Computed values

According to PET-OMat-S (machine-learned potential), HfTi₂MoC₂N₂ (C2) (C2 order) has a shear sound speed (polycrystalline) of 4.471 km/s and a Θ_D (elastic) of 671.4 K.

According to r²SCAN+D3(BJ), C₂₈H₂₀N₂O₄ (C2/c) has a volume per atom of 9.3 Å³/atom. Experimentally, it has a volume of 9.51 Å³/atom (123 K, diffraction).

According to WC, Ag₂SbScSe₄ (Ama2) (remark: doubtful: it includes the strain energy of another functional's geometry) has a ΔH_f of -0.40 eV/atom.

At the SevenNet-l3i5 (machine-learned potential) level, NbRu₅PtAl₅ (I-4m2) shows a VRH shear modulus G of 64.06 GPa, a VRH Young's modulus of 174.5 GPa, a c11 of 305.1 GPa, a c12 of 160.3 GPa, a c13 of 173.6 GPa and a c33 of 277.2 GPa.